Computed values

When Hf4WSi5 (space group R-3m) (at p = 9 GPa) is calculated with DFT (PBEsol), the atomic volume is 16.9 Å^3/atom.
We ran DFT-LDA on alpha-copper indium diselenide and found that its atomic volume is 23.3 Å^3/atom. Experimentally, CuInSe2 (I-42d) has a volume of 24.29 Å³/atom (diffraction).
We ran PET-OMat-S (machine-learned potential) on rock-salt titanium nitride (space group Fm-3m) and found that its atomic volume is 9.6 Å^3/atom. In experiments on it, the volume is 9.49 Å³/atom (diffraction).
When lithium bismuthate (space group R-3c) is calculated with revPBE, the atomic volume is 13.3 Å^3/atom.